{"formula": "PtSn4-type IrSn4", "case": "biaxially strained by -3.6% in the (010) plane, cell otherwise fixed", "xc": "r²SCAN", "remark": "doubtful", "N(E) within ~0.2 eV of E_F [states/eV per atom]": 0.278}
{"formula": "Sr4PdAu3", "sg": "Pmm2", "xc": "MACE-MPA-0 (machine-learned potential)", "average volume per atom [Å3/atom]": 29.8}
{"formula": "Ta2NbIr3In3", "sg": "Amm2, No. 38", "xc": "optB88-vdW", "remark": "doubtful: it includes the strain energy of another functional's geometry", "formation energy per atom [eV atom⁻¹]": -0.23}
{"formula": "C20H12F2N4O4", "sg": "C2/c, No. 15", "case": "(100) plane strained biaxially by +1%", "measured": "C20H12F2N4O4 (C2/c): a = 10.8, b = 9.616, c = 17.421 Å (single crystal, 293 K, single-crystal diffraction, on the paper's own axes)", "xc": "rVV10", "lattice constant a [Å]": 10.12, "lattice constant b [Å]": 9.693, "c-axis lattice parameter [Å]": 17.35, "volumetric mass density [g/cm^3]": 1.625, "mean nearest-neighbor separation [Å]": 1.187, "shortest N nearest-neighbour distance [Å]": 1.337}
{"formula": "CsAgPdSe2", "sg": "Imm2, No. 44", "case": "with the lattice vectors of CsKPdSe2", "xc": "HSE", "calculated band gap [eV]": 0.70}
{"formula": "Li2UO4", "sg": "I4/mmm, No. 139", "xc": "HSE", "remark": "doubtful", "CBM effective mass [m₀]": 2.41}
{"formula": "BaAg2Ge2", "sg": "I4/mmm, No. 139", "case": "+0.8% [100] uniaxial strain", "xc": "MVS", "N(E) within ~0.2 eV of E_F [states/eV per atom]": 0.362}
{"formula": "Ruddlesden–Popper Sr3Ti2O7", "case": "biaxially strained by +1.5% in the (100) plane, cell otherwise fixed", "xc": "r²SCAN", "strain energy E_s [meV per atom]": 5.948, "half-trace of the in-plane stress tensor (compression negative) [GPa]": 5.062}
{"formula": "Ga2Al3AsSb4", "sg": "Cm, No. 8", "xc": "PET-OMat-S (machine-learned potential)", "formation energy per atom [eV atom⁻¹]": -0.18}
{"formula": "RbCuZnS2", "sg": "Cmme", "xc": "r²SCAN", "formation energy per atom [eV atom⁻¹]": -0.93}
{"formula": "Cd3Sn3S4Se2", "sg": "C2/m, No. 12", "xc": "mBEEF", "remark": "doubtful", "CBM effective mass [m₀]": 0.21}
{"formula": "CrHfF6", "sg": "I4/mmm, No. 139", "xc": "GGA-PBEsol", "magnetization M [Bohr magnetons per atom]": 0.50}
{"formula": "LiIn5S4Se4", "sg": "P-42m, No. 111", "case": "-1% [110] uniaxial strain", "xc": "evGW0@r2SCAN", "calculated E_g^dir [eV]": 2.371}
{"formula": "Fe4IrPdGe2", "sg": "P-4m2, No. 115", "xc": "GGA-PBEsol", "magnetization M [Bohr magnetons per atom]": 1.16}
{"formula": "W5Al", "sg": "C2/m", "xc": "GGA-PBEsol", "remark": "without LO-TO splitting", "maximum zone-center phonon frequency (no LO-TO splitting) [cm^-1]": 323}
{"formula": "SrCoHgGa2", "sg": "P4/mmm", "xc": "r²SCAN", "lattice constant a [Å]": 4.590, "c-axis lattice parameter [Å]": 5.075, "volumetric mass density [g/cm^3]": 7.556, "mean nearest-neighbor separation [Å]": 2.534}
{"formula": "SbGa2NAs2", "sg": "Imm2, No. 44", "xc": "GGA-PBEsol", "average volume per atom [Å3/atom]": 20.6}
{"formula": "V2MoS4Se2", "sg": "P-6m2, No. 187", "case": "with the lattice vectors of W2MoS4Se2", "xc": "rev-vdW-DF2", "N(E) within ~0.2 eV of E_F [states/eV per atom]": 0.458, "spin polarisation of the electronic states near the Fermi level [%]": -40.17, "maximum spin magnetic moment on a single atom [μ_B]": 0.744}
{"formula": "Sn5SSe4", "sg": "C2/m, No. 12", "xc": "SevenNet-0 (machine-learned potential)", "average volume per atom [Å3/atom]": 27.2}
{"formula": "CaIrAl4Si2", "sg": "P4/mmm, No. 123", "case": "+3.6% [100]/[001] shear strain", "xc": "optB88-vdW", "N(E) within ~0.2 eV of E_F [states/eV per atom]": 0.205, "strain energy E_s [meV per atom]": 3.776, "shear stress τ [GPa]": 1.813}
{"formula": "Ti2InAl", "sg": "P4/mmm, No. 123", "case": "(100) plane strained biaxially by +1.6%", "xc": "r²SCAN", "N(E) within ~0.2 eV of E_F [states/eV per atom]": 0.750, "Fermi-surface average of v_F [10⁵ m/s]": 3.385, "strain energy E_s [meV per atom]": 6.671, "half-trace of the in-plane stress tensor (compression negative) [GPa]": 3.601}
{"formula": "1T-PtS2", "sg": "P-3m1, No. 164", "case": "+6.75% [11-20]/[0001] shear strain", "xc": "DD-r2SCANH", "calculated E_g^dir [eV]": 1.257}
{"formula": "CrOsCo4Al2", "sg": "R-3m, No. 166", "xc": "r²SCAN", "N(E) within ~0.2 eV of E_F [states/eV per atom]": 0.394, "spin polarisation of the electronic states near the Fermi level [%]": 93.82, "maximum spin magnetic moment on a single atom [μ_B]": 2.186}
{"formula": "Au4Ag4Cd", "sg": "I4/mmm, No. 139", "xc": "MACE-MPA-0 (machine-learned potential)", "isotropic shear modulus μ (Hill approximation) [GPa]": 24.42, "Young's modulus (Voigt–Reuss–Hill average) [GPa]": 67.57, "C11 [GPa]": 134.4, "C12 [GPa]": 64.92, "C13 [GPa]": 88.25, "C33 [GPa]": 117.2}
{"formula": "MgPd5Al4", "sg": "P4/mmm, No. 123", "xc": "LDA", "average volume per atom [Å3/atom]": 14.1}
{"formula": "Bi2Te3", "sg": "P-3m1, No. 164", "case": "biaxially strained by +2% in the (0001) plane, cell otherwise fixed", "measured": "unstrained Bi2Te3 (R-3m): smallest direct gap 0.18 eV", "xc": "mBEEF", "calculated E_g^dir [eV]": 0.788}
{"formula": "C4Cl6", "sg": "C2/m", "xc": "vdW-DF3-opt1", "CBM effective mass [m₀]": 1.46}
{"formula": "NbS2", "sg": "R-3m", "xc": "GFN1-xTB (tight binding)", "average volume per atom [Å3/atom]": 16.1}
{"formula": "Si2C3", "sg": "C2/m, No. 12", "case": "-1% [100] uniaxial strain", "xc": "PBEsol+D3(BJ)", "average volume per atom [Å3/atom]": 9.8}
{"formula": "InGa4N3Bi2", "sg": "R3m, No. 160", "xc": "r²SCAN", "volumetric mass density [g/cm^3]": 7.635, "mean nearest-neighbor separation [Å]": 2.295, "lattice constant a [Å]": 3.320, "c-axis lattice parameter [Å]": 58.35, "average distance from the N site to its 4 nearest neighbors [Å]": 2.040}
{"formula": "V2SnPt2Te10", "sg": "Cm, No. 8", "xc": "BEEF-vdW", "N(E) within ~0.4 eV of E_F [states/eV per atom]": 0.556, "spin polarisation of the electronic states near the Fermi level [%]": 30.63, "maximum spin magnetic moment on a single atom [μ_B]": 1.824}
{"formula": "rhodochrosite (MnCO3)", "sg": "R-3c, No. 167", "case": "+2% [0001] uniaxial strain", "measured": "unstrained MnCO3 (calcite, R-3c): ordered moment 5 μB (for Mn)", "xc": "GGA-PBEsol", "maximum spin magnetic moment on a single atom [μ_B]": 4.454, "strain energy E_s [meV per atom]": 1.103, "uniaxial stress σ (positive in tension) [GPa]": 1.788}